Computed values

Al2CO [I-42d]
functional: LDA
volume: 11 Å³ per atom

tetragonal HfPdGa2 [P4/mmm]
functional: HISS
lowest optical phonon at the zone centre (negative if imaginary): 99.08 cm⁻¹

KLi2P [R-3m]
functional: PET-OMAD-S+D3(BJ) (machine-learned potential)
volume: 20 Å³ per atom

rhombohedral ordered Cd0.5Zn0.5S [R3m]
functional: r²SCAN
lowest optical phonon at the zone centre (negative if imaginary): 34.18 cm⁻¹

rhombohedral ordered In0.2Ga0.8P [R3m]
functional: r²SCAN
lattice constant a: 3.916 Å
lattice constant c: 48.15 Å
density: 4.274 g/cm³
mean distance to the nearest neighbour: 2.373 Å
shortest distance from Ga to its first shell of neighbours: 2.348 Å
longest distance from Ga to its first shell of neighbours: 2.387 Å

monoclinic Sr2SnO4 [P2_1/m], under 4 GPa pressure
functional: HSE06
calculated band gap: 4.3 eV
observed: Sr2SnO4 (Cmce) at ambient pressure: optical gap = 4.6 eV (roughly, at an unstated temperature, by optical absorption)

HgZn2S3 [P63mc]
functional: PBEsol
formation energy: -0.6 eV per atom

antifluorite Li2O, -4.5% biaxial strain in (110), no Poisson relaxation
functional: r²SCAN
energy relative to the unstrained cell: 29.62 meV/atom
mean in-plane stress, positive in tension: -13.41 GPa

SrPtAuIn [R3m]
functional: SevenNet-l3i5 (machine-learned potential)
elastic constant C44: 17.76 GPa
Poisson's ratio (Hill average): 0.353
longitudinal speed of sound in a polycrystal: 2.961 km/s
transverse speed of sound in a polycrystal: 1.411 km/s
elastic Debye temperature: 161.5 K

triclinic SiO2 [P1]
functional: HSE06
calculated smallest direct gap: 7.550 eV
observed: SiO2 (P42/mnm): optical gap = 8.75 eV (single crystal, 290 K, optical absorption threshold)

Al3GaAs2Sb2 [C2]
functional: MACE-MPA-0 (machine-learned potential)
bulk modulus: 59 GPa

orthorhombic Ga2Al2As3Bi [Cmm2]
functional: PET-OMAD-S (machine-learned potential)
volume: 25 Å³ per atom

orthorhombic MgPt2Ni [Cmmm], [010]–[100] shear strain: +4.5%
functional: r2SCAN+SOC
density of states within about 0.2 eV of the Fermi level: 0.645 states/eV per atom
largest spin moment on one atom: 0.824 μB
largest orbital moment on one atom, in size: 0.036 μB

CuGaCl4 [I-4], +1% biaxial strain in the (001) plane
functional: PBEsol
remark: without LO-TO splitting
highest zone-center phonon frequency: 353 cm⁻¹

trigonal Hf3NbBi2P2 [P3m1]
functional: PBEsol
volume: 20 Å³ per atom

monoclinic ordered InAs0.25P0.25Sb0.5 [Cm]
functional: LDA
calculated band gap: 0.0 eV

orthorhombic Ag3Al [Cmmm]
functional: PBEsol
volume: 16 Å³ per atom

monoclinic PbGe2F6 [C2/m]
functional: LDA
calculated smallest direct gap: 3.276 eV

beta-NaN3
functional: PBEsol
lowest optical phonon at the zone centre (negative if imaginary): 123.5 cm⁻¹

Ag3Ga2 [P-3m1]
functional: PET-OMat-S (machine-learned potential)
volume: 19 Å³ per atom

Sr2Cd4AlInSi2 [C2], at 1 GPa
functional: HISS
density of states within about 0.2 eV of the Fermi level: 0.183 states/eV per atom

CuSbSn [F-43m]
functional: PET-OMAD-S (machine-learned potential)
bulk modulus: 72 GPa

tetragonal ZnSnP2 [P-4m2], +2% biaxial strain in (001), no Poisson relaxation
functional: MACE-MPA-0 (machine-learned potential)
energy relative to the unstrained cell: 8.735 meV/atom
mean in-plane stress, positive in tension: 2.861 GPa

MgSiO3 [R32], at 4 GPa
functional: SCAN
volume: 8 Å³ per atom
observed: MgSiO3 (Pbca) at ambient pressure: volume = 10.42 Å³/atom (diffraction)

orthorhombic ordered GaAs0.5Sb0.5 [Pmn2_1]
functional: PBEsol
formation energy: -0.2 eV per atom

cubic TiRuRhMg [F-43m]
functional: r²SCAN
volume: 14 Å³ per atom

cubic MgNi4Sb [F-43m]
functional: PBEsol
Poisson's ratio (Hill average): 0.344
longitudinal speed of sound in a polycrystal: 5.239 km/s
transverse speed of sound in a polycrystal: 2.553 km/s
elastic Debye temperature: 362.5 K

rhombohedral CaCN2 [R-3m]
functional: PBEsol
remark: doubtful: it relaxed to a cell whose proportions differ from the given one's by over 8%
bulk modulus: 75 GPa

hexagonal Si5C [P-6m2], -2% [1-100] uniaxial strain
functional: MEAM (force field)
energy relative to the unstrained cell: 2.536 meV/atom
uniaxial stress, positive in tension: -4.258 GPa

rhombohedral Mg3InAlS6 [R3m]
functional: r2SCAN+D3(BJ)
volume: 22 Å³ per atom

Ba2V2Se2OF2 [I4/mmm]
functional: MACE-MPA-0 (machine-learned potential)
remark: not the ground state
bulk modulus: 83 GPa

rhombohedral AlB3As4 [R3m], under 20 GPa pressure
functional: r²SCAN
density of states within about 0.2 eV of the Fermi level: 0.101 states/eV per atom